First-principles data

crystal	symmetry	system	theory	calculated min. direct gap [eV]	measured
GaAl₂N₃	Cmc2₁	-	HSE06	4.785	GaAl2N3 (alloy, P63mc): band gap 4.87 eV (film, optical transmittance and reflectance)
LiSr₂AgP₂	P6̄m2	-	HSEsol	1.386	-
Cs₂TiSe₃	Cmcm	+2% biaxial strain in the (010) plane, other dimensions held	RS-DDH	2.512	-
AlN	P4₂/mnm	+1.5% uniaxial strain along [110]	HLE16	4.755	AlN (F-43m): smallest direct gap 5.93 eV (film, spectroscopic ellipsometry)
Al₂In₂PAsSb₂	Fmm2	+2% uniaxial strain along [100], other dimensions held	r2SCAN+D3(BJ)	0.731	-
NaAlH₄	Cmcm	on the lattice of NaGaH4	PBEsol	4.699	-
CaMg₂CdO₄	Cmmm	-	DD-RSH-CAM	5.991	-
Sb2Se2Te	R-3m	-	r2SCANh	0.661	-
CaBeSe₂	Cm	-	HSE06	2.838	-
BeZn₂CdS₄	P4̄2m	-	SCAN	2.705	-
PbZn₄Se₅	Imm2	-	revM06	3.532	-
MgZn₆Se₆Te	R3m	-	HSE06	1.315	-